t-tellurium by PBEsol => a-axis lattice constant 4.314 angstrom, c 5.961 angstrom, ρ_calc 6.616 g/cc, avg. NN distance r_NN 2.912 angstrom [experiment: a = 4.457, c = 5.926 Å (α (γSe type), 298 K), density = 6.247 g/cm³ (293 K, X-ray)]
KLaO6Sn2 (P4/mmm), (110) in-plane biaxial strain of +1.5% by LDA => a-axis lattice constant 4.016 angstrom, c 8.226 angstrom, ρ_calc 6.404 g/cc, avg. NN distance r_NN 2.177 angstrom, shortest K–neighbor distance in the first coordination shell 2.802 angstrom, d_max from K to its first coordination shell 3.082 angstrom
Ta5VC6 (P-3m1) by PBE => a-axis lattice constant 3.141 angstrom, c 15.29 angstrom, ρ_calc 13.06 g/cc, avg. NN distance r_NN 2.209 angstrom, shortest C–neighbor distance in the first coordination shell 2.156 angstrom, d_max from C to its first coordination shell 2.240 angstrom
Ag2NiO2F (P-3m1) by PBE+U => a-axis lattice constant 3.053 angstrom, c 18.07 angstrom
TaIrTe4, sheet by PBE => a-axis lattice constant 3.801 angstrom, b-axis length 12.55 angstrom, avg. NN distance r_NN 2.708 angstrom, thickness excluding van der Waals radii 4.039 angstrom
Ga2Ge2O7 (C2/c) by PBE => a-axis lattice constant 7.384 angstrom, b-axis length 8.105 angstrom, c 9.966 angstrom, ρ_calc 4.755 g/cc, avg. NN distance r_NN 1.779 angstrom, angle β between the conventional lattice vectors a and c 111.7 deg
Al4Ba (I4/mmm) by r2SCAN => a-axis lattice constant 4.567 angstrom, c 11.30 angstrom, ρ_calc 3.454 g/cc, avg. NN distance r_NN 2.868 angstrom [experiment: a = 4.54, c = 11.16 Å (body-centred tetragonal), density = 3.54 g/cm³ (X-ray density)]
Cs2F8MnV (P2/c) by PBE+U => a-axis lattice constant 7.944 angstrom, b-axis length 6.575 angstrom, c 11.31 angstrom, angle β between the conventional lattice vectors a and c 134.3 deg
Cd2Co3N2Ni3 (Pmmm) by PBEsol => a-axis lattice constant 3.731 angstrom, b-axis length 3.790 angstrom, c 7.700 angstrom, ρ_calc 9.236 g/cc, avg. NN distance r_NN 2.042 angstrom, shortest N–neighbor distance in the first coordination shell 1.865 angstrom
SnTi3 (Pm-3m) by PBE => a-axis lattice constant 4.164 angstrom, ρ_calc 6.034 g/cc, avg. NN distance r_NN 2.944 angstrom [experiment: SnTi3 (P63/mmc): density = 6 g/cm³]
La-4310 (La4Ni3O10) (I4/mmm), (001) in-plane biaxial strain of +1.6% by PBEsol => a-axis lattice constant 3.855 angstrom, c 27.12 angstrom, ρ_calc 7.348 g/cc, avg. NN distance r_NN 2.066 angstrom, shortest La–neighbor distance in the first coordination shell 2.357 angstrom, d_max from La to its first coordination shell 2.769 angstrom [experiment: unstrained La4Ni3O10 (Fmmm): density = 7.16 g/cm³ (powder, 298 K, from literature cell parameters, X-ray density); unstrained La4Ni3O10 (I4/mmm): a = 3.843, c = 27.942 Å (single crystal, 301.15 K, single-crystal X-ray diffraction)]
ordered Zr0.25Ti0.75O2 (Cm) by PBEsol => a-axis lattice constant 10.57 angstrom, b-axis length 3.837 angstrom, c 7.649 angstrom, ρ_calc 4.158 g/cc, avg. NN distance r_NN 1.930 angstrom, angle β between the conventional lattice vectors a and c 110.9 deg